formula & space group & case & method & remark & theoretical band gap E_g [eV] & observed \\
\hline
SnIrHfLi & F-43m, #216 & - & B3PW91 & - & 2.74 & - \\
arsenopyrite-type IrN2 & - & +2.4% biaxial strain in the (010) plane & HISS & - & 1.33 & - \\
β-Ge3N4 & - & +1.2% shear strain between [1-100] and [11-20] & CAM-B3LYP & - & 6.97 & - \\
Mg2SeTe & R3m & - & hybrid DFT (HSE06) & - & 2.60 & - \\
ZnGaZr4C2 & P-6m2, #187 & - & hybrid DFT (HSE06) & - & 0.00 & - \\
AgCu3InMg & R3m, #160 & - & HSE12s & - & 0.00 & - \\
ScHfGe4 & Pm & - & r2SCAN+SOC & - & 0.00 & - \\
Pt2ZnSi2 & C2/m, #12 & - & r2SCAN+SOC & - & 0.00 & - \\
MgSbTe2Br & C2/m & - & LDA (VWN) & - & 1.12 & - \\
CdCa2Te3 & P-3m1, #164 & on the lattice of Ca2MgTe3 & SCAN+rVV10 & - & 1.43 & - \\
Sc3Ti2GaCo6 & Immm & - & DFT (r2SCAN) & doubtful & 0.00 & - \\
InAl2P3 & P3m1, #156 & - & hybrid DFT (HSE06) & - & 1.96 & - \\
MoNbVP3 & R3, #146 & +1.6% biaxial strain in the (0001) plane, other dimensions held & SOGGA & - & 0.00 & - \\
Bi2CaSrBa2Br2 & R3m, #160 & - & rev-vdW-DF2 & - & 1.62 & - \\
O & P42/mnm & - & HSEsol & - & 3.83 & - \\
PbZnP2 & I-42d, #122 & +2% biaxial strain in the (001) plane & DFT (PBEsol) & - & 0.00 & - \\
VZrHf2N2 & Pm, #6 & - & revTPSS & - & 0.00 & - \\
SnSi3 & Cm & - & optB88-vdW & - & 0.41 & - \\
La2Br4ICl & Amm2 & at 4 GPa & hybrid DFT (HSE06) & - & 3.20 & - \\
Zn2GeO4 & Cmmm, #65 & - & PBE0 & - & 3.68 & Zn2GeO4 (R-3): band gap 4.68 eV \\
TiZrNb2S4Se4 & C2/m, #12 & - & r2SCAN+D3(BJ)-ATM & - & 0.00 & - \\
BiYNa2Te4 & P2/m, #10 & +2% biaxial strain in the (100) plane & DSH & - & 1.89 & - \\
1T-HfSe2 & P-3m1 & -1% uniaxial strain along [0001] & HSE06+D3(BJ) & - & 1.13 & unstrained HfSe2 (P-3m1): band gap 1.1 eV \\
SiC & Imm2 & +0.75% biaxial strain in the (010) plane & PBE0 & - & 1.91 & unstrained SiC (phase not stated): band gap 2.86 eV (298 K, one of two polymorphs) \\